Simulation summary

MgCd2HgSeTe3 (Cm) | PET-OMat-S (machine-learned potential) | lowest optical phonon at the zone centre (negative if imaginary) 25.68 cm⁻¹
Zn2SnO4 (Cmmm) | MACE-MPA-0 (machine-learned potential) | energy of formation -1.63 eV per atom
RhNiMgIn (Pmmm) | DFT-PBEsol | volume 14.8 Å³ per atom
Ba4GeP (P4/mmm), applied [110]–[001] shear of +3.6% | r2SCAN+SOC | computed band gap 0.00 eV
AlB4N5 (Imm2) | MN15 | computed smallest direct gap 6.471 eV
Nb2VRh (P4/mmm), +4.5% equibiaxial strain in (001) | WC | volume 16.2 Å³ per atom
GeSi4C5 (Cm) | DFT-r2SCAN (remark: doubtful: it includes the strain energy of another functional's geometry) | energy of formation 0.64 eV per atom
LaTlOSe2 (Aem2) | DFT-r2SCAN | energy of formation -1.84 eV per atom
ZrTiAg (P4/nmm) | WC | density of states within about 0.2 eV of the Fermi level 0.686 states/eV per atom
Pd3In (Pm-3m) | PET-MAD-S 1.6 (machine-learned potential) | energy of formation -0.49 eV per atom [measured: Pd3In (I4/mmm): formation enthalpy = -212.6 kJ/mol (powder, 320 K, liquid-tin solution calorimetry)]
TeO3 (tellurium(VI) oxide) (R-3c), -4.5% (11-20) biaxial strain, out-of-plane dimension fixed | DFT-r2SCAN | static permittivity 12.0
Mg3BN3 (magnesium boronitride) (P4/mmm), -2% equibiaxial strain in (001) | DFT-r2SCAN (remark: doubtful: two programs disagree under PBEsol) | lattice thermal conductivity along the c axis at 300 K 18.04 W/(m K)
SrCaPtZn (F-43m) | LAK | density of states within about 0.2 eV of the Fermi level 0.662 states/eV per atom | mean Fermi velocity 6.614 10⁵ m/s
Co2WAl (P4/mmm) | DFT-PBEsol | elastic constant C13 174.1 GPa | elastic constant C33 368.8 GPa | elastic constant C44 186.8 GPa | Poisson's ratio (Hill average) 0.254 | longitudinal speed of sound in a polycrystal 6.241 km/s | transverse speed of sound in a polycrystal 3.583 km/s
RbNa2Sc3S6 (Cm) | DFT-HSE06 | computed band gap 2.88 eV
Al3N2Sb (P3m1) | DFT-PBEsol | density of states within about 0.2 eV of the Fermi level 0.204 states/eV per atom
Ta5Rh2 (I4/mmm) | DFT-PBEsol | density of states within about 0.2 eV of the Fermi level 0.964 states/eV per atom | shear modulus (Hill average) 71.05 GPa | Young's modulus (Hill average) 192.4 GPa | elastic constant C11 288.0 GPa | elastic constant C12 181.2 GPa | elastic constant C13 188.7 GPa
B20 PtAl (P213), +3.6% strain along the [111] axis, no transverse cell relaxation | DFT-r2SCAN (remark: without LO-TO splitting) | top optical phonon 320 cm⁻¹
SrAl2Ge2O8 (P-3) | DFT-r2SCAN (remark: doubtful) | hole mass (harmonic mean over directions) 5.862 m_e
Ca4TiSiO8 (Cmmm) | DFT-PBEsol (remark: doubtful) | mean electron mass 1.09 electron masses
Ti4Ir (I4/m) | DFT-PBEsol | lowest optical phonon at the zone centre (negative if imaginary) 154.1 cm⁻¹
Mg4LaCd (P4/mmm) | PET-OMAD-S (machine-learned potential) (remark: without LO-TO splitting) | top optical phonon 235 cm⁻¹
SrAg2PbCl6 (R-3) | r2SCAN+rVV10 | energy of formation -1.52 eV per atom
Na3Au3H4F2 (Cm) | DFT-PBEsol | computed band gap 2.09 eV
1T-vanadium(IV) selenide (P-3m1) | rVV10 (remark: without LO-TO splitting) | top optical phonon 308 cm⁻¹
Ti2AlN (P63/mmc) | BEEF-vdW | density of states within about 0.2 eV of the Fermi level 0.480 states/eV per atom
HfPtCuIn (F-43m) | DFT-PBEsol | computed band gap 0.00 eV
Zr3Pt3Ge2C (I-4m2) | PBEsol0 | volume 18.0 Å³ per atom
Mg2Zn3CdSe4Te2 (P1) | DFT-HSE06 | computed band gap 2.31 eV
CaSr3Zn2 (P4mm), fixed BaSr3Zn2 cell | optB88-vdW | density of states within about 0.2 eV of the Fermi level 0.873 states/eV per atom
B19 MoPt, -1% strain applied along the [001] axis | OFR2 | density of states within about 0.2 eV of the Fermi level 0.726 states/eV per atom | mean Fermi velocity 3.733 10⁵ m/s | energy relative to the unstrained cell 2.207 meV/atom | uniaxial stress, positive in tension -4.332 GPa
AgAlTe2 (silver aluminum ditelluride) (P3m1) | MACE-MPA-0+D3(BJ) (machine-learned potential) | bulk modulus 56 GPa